1. ErNbInC [P63mc]: PBE magnetic moment per atom 0.68 μ_B/atom
2. HfNb2TiO8 [Cmm2], +3% uniaxial strain along [001]: PBEsol (remark: doubtful) electronic DOS in a window of about ±0.4 eV centered on the Fermi energy 0.573 states/eV per atom
3. CaSrTi₂O₆ [Pmm2], +2.25% axial strain in the [100] direction: r2SCANh computed direct band gap 3.476 eV
4. MnAl₃N [P4/mmm]: LDA electronic DOS in a window of about ±0.2 eV centered on the Fermi energy 0.529 states/eV per atom, spin polarisation near the Fermi level -19.00 %, maximum local spin moment 3.134 Bohr magnetons
5. Ta₂Mo₂O₁₁ [R3̄m]: SevenNet-l3i5+D3(BJ) (machine-learned potential) V/N 15.9 Å^3/atom
6. wurtzite AlN [P63mc]: HSE06 computed bandgap energy 5.40 eV [lab value: band gap = 6.0 eV (hexagonal)]
7. Li2TaNbO6 [R-3], +0.75% uniaxial strain along [1-100]: PBE (remark: doubtful) hole eff. mass (directional harmonic avg.) 1.861 m₀
8. rhombohedral Al₄C₃: PW91 electron effective mass m* 0.35 m₀
9. BaPbTi2O6 [Amm2]: HSE03 computed bandgap energy 3.27 eV
10. Ag₂LiScCl₆ [Fm3̄m], at 3 GPa: r2SCAN computed direct band gap 2.292 eV
11. Cu₃TaAs₂I₂ [Cmm2]: LDA+U (remark: doubtful) electron effective mass m* 0.92 m₀
12. CoPdSi₂ [P2₁], -1.6% biaxial strain parallel to (001): PBE V/N 12.5 Å^3/atom
13. yavapaiite-type BaGeP₂O₈, -2% axial strain in the [100] direction: CHGNet 0.3.0 (machine-learned potential) V/N 13.5 Å^3/atom [lab value: unstrained BaGeP2O8 (C2/m): volume = 12.95 Å³/atom (293 K, diffraction)]
14. GaSe, freestanding sheet, uniaxially strained by +0.5% along a shortest lattice vector: PBEsol (remark: without LO-TO splitting) highest optical phonon frequency at Γ 312 1/cm
15. wurtzite BP, under biaxial strain of +2% in the (0001) plane, other dimensions fixed: HSE06@PBE computed bandgap energy 1.87 eV [lab value: unstrained BP (F-43m): band gap = 2.0 eV (300 K)]
16. Ba₃ReH₇ [P6₃/mmc]: r2SCAN (remark: doubtful: it includes the strain energy of another functional's geometry) ΔEf -0.45 eV/atom